{"compound": "calcium tantalum oxide CaTa3O8", "space_group": "Cm", "method": "r²SCAN", "volume [Å³/atom]": 14.4}
{"compound": "manganese iron arsenide MnFeAs", "space_group": "F-43m", "method": "PET-OMat-S (machine-learned potential)", "volume [Å³/atom]": 13.6, "lab value": "MnFeAs (P4/nmm): volume = 14.00 Å³/atom (diffraction)"}
{"compound": "Sc-Zr-Pd compound Sc4ZrPd5", "space_group": "P4/mmm", "method": "PET-MAD-S 1.6 (machine-learned potential)", "volume [Å³/atom]": 18.0}
{"compound": "CaZnTa2N2O4", "space_group": "I-42m", "method": "MACE-MPA-0+D3(BJ) (machine-learned potential)", "volume [Å³/atom]": 11.9}
{"compound": "Ge3Cl8", "space_group": "P21/c", "method": "r2SCAN+rVV10", "volume [Å³/atom]": 24.3}
{"compound": "Zr2I4BrCl", "space_group": "Pm", "method": "HSE06+D3", "volume [Å³/atom]": 38.5}
{"compound": "Cu2STe", "space_group": "I-42d", "method": "r²SCAN", "volume [Å³/atom]": 20.7}
{"compound": "cubic CeO2", "method": "r2SCAN+SOC", "volume [Å³/atom]": 13.4, "lab value": "volume = 13.20 Å³/atom (diffraction)"}
{"compound": "Nb-W compound NbW2", "space_group": "Cmmm", "method": "PET-MAD-S 1.6 (machine-learned potential)", "volume [Å³/atom]": 16.6}
{"compound": "cesium indium chloride Cs2InCl5", "space_group": "I4mm", "method": "PBE0", "volume [Å³/atom]": 37.9}
{"compound": "Nb-W-Co-Ni compound NbWCo3Ni3", "space_group": "Amm2", "method": "PET-OMat-S (machine-learned potential)", "volume [Å³/atom]": 11.9}
{"compound": "zinc indium oxide Zn2In2O5", "space_group": "R3m", "method": "r2SCAN+D3(BJ)-ATM", "volume [Å³/atom]": 12.8}
{"compound": "titanium iron platinum nitride Ti2FePtN", "space_group": "Cmmm", "method": "r²SCAN", "volume [Å³/atom]": 12.8}
{"compound": "Sn4Ge6S2Te7Se", "space_group": "Pm", "method": "MACE-MPA-0 (machine-learned potential)", "volume [Å³/atom]": 28.4}
{"compound": "indium palladium bismuth antimonide InPd4Bi2Sb", "space_group": "Imm2", "method": "r²SCAN", "volume [Å³/atom]": 21.4}
{"compound": "Sr-Ag-Ga compound SrAgGa6", "space_group": "P4/mmm", "method": "rMS-RPBEl", "volume [Å³/atom]": 20.5}
{"compound": "Sn2BiSbSe5", "space_group": "Cm", "method": "SevenNet-0 (machine-learned potential)", "volume [Å³/atom]": 30.0}
{"compound": "Mo-Pt compound Mo3Pt5", "space_group": "Cmmm", "method": "PET-OMAD-S (machine-learned potential)", "volume [Å³/atom]": 14.9}
{"compound": "Cu-Au-Ag-Zn compound CuAu3Ag2Zn8", "space_group": "Pm", "method": "GGA-PBEsol", "volume [Å³/atom]": 15.7}
{"compound": "MnTeMoO6", "space_group": "P21212", "method": "rVV10", "remark": "not the ground state", "volume [Å³/atom]": 13.7}
{"compound": "manganese boride MnB3", "space_group": "C2/m", "method": "GGA-PBEsol", "volume [Å³/atom]": 7.2}
{"compound": "CdHgZn6Te7Se", "space_group": "Cm", "method": "Stillinger-Weber (force field)", "volume [Å³/atom]": 28.8}
{"compound": "Ta-V-Cr compound TaV5Cr2", "space_group": "I4/mmm", "method": "r²SCAN", "volume [Å³/atom]": 13.4}
{"compound": "MgSnPAs", "space_group": "Cc", "method": "SevenNet-0+D3(BJ) (machine-learned potential)", "volume [Å³/atom]": 25.8}